Simulation summary

Calculations on CrMoCl4F2 in P4/m with PBE+U yield an energy of formation of -1.76 eV/atom. With r²SCAN, we obtain for triclinic Zr3Lu2O9 in P1 an energy of formation of -3.77 eV/atom. Calculations on monoclinic ordered Au3Se0.5S1.5 in P2 with r2SCAN+D4 yield an energy of formation of -0.04 eV/atom. With GGA-PBE, we obtain for orthorhombic Mo2EuSi2B4 in Immm an energy of formation of -0.27 eV/atom. With r²SCAN, we obtain for K3SbS3 in R3c an energy of formation of -1.15 eV/atom. With r²SCAN, we obtain for monoclinic CoHf2P in P21/m an energy of formation of -0.92 eV/atom. With r2SCAN+rVV10, we obtain for monoclinic La5Ge3 in C2/m an energy of formation of -0.82 eV/atom. Calculations on hexagonal Ta4ThC5 in P63/mmc (no spin) with r²SCAN yield an energy of formation of -0.61 eV/atom. Calculations on cubic PtNiK2F6 in Fm-3m with GGA-PBE yield an energy of formation of -1.87 eV/atom. Calculations on orthorhombic Zn5IrRh2 in Pnma with r2SCAN+rVV10 yield an energy of formation of -0.36 eV/atom. Calculations on hexagonal GaMnLa3Se7 in P63 with r²SCAN yield an energy of formation of -1.80 eV/atom. When Li2Si2O5 (Ccc2) is measured, the formation enthalpy is -2560 kJ/mol, or -2.948 eV/atom (powder, 298.15 K, hydrofluoric acid solution calorimetry). Calculations on orthorhombic LS2 in Ccc2 with GGA-PBE yield an energy of formation of -2.62 eV/atom.